Simulation summary

Within SevenNet-l3i5 (machine-learned potential), trigonal Bi2 P2 Ti1 Zr3 (P3m1) is found to have a cell volume per atom of 21.6 Å^3/atom.
tetragonal Mg1 Te2 Zn1 (P-4m2) (superlattice with a 1 + 1 repeat) was studied in PET-OMAD-S (machine-learned potential), where its cell volume per atom equals 30.6 Å^3/atom.
Within PET-OMAD-S+D3(BJ) (machine-learned potential), trigonal I2 Mg2 Se1 (P-3m1) is found to have a cell volume per atom of 25.9 Å^3/atom.
Within r2SCAN, tetragonal In1 Nd1 O1 Se2 (P4/nmm) (under 4.5 GPa pressure) is found to have a cell volume per atom of 20.8 Å^3/atom.
Within PBEsol+U, rhombohedral O3 Si1 Zn1 (R3c) is found to have a cell volume per atom of 8.4 Å^3/atom. As measured, O3 Si1 Zn1 (C2/c) has a volume of 11.05 Å³/atom (diffraction).
Within EAM (force field), hexagonal Al1 Pt1 Zr1 (P63/mmc) is found to have a cell volume per atom of 18.8 Å^3/atom.
Within HSE12s, orthorhombic Cu2 K1 O2 Rb1 (Amm2) is found to have a cell volume per atom of 23.0 Å^3/atom.
Within r2SCAN+rVV10, Sn3S2Se (Cmcm) is found to have a cell volume per atom of 25.3 Å^3/atom.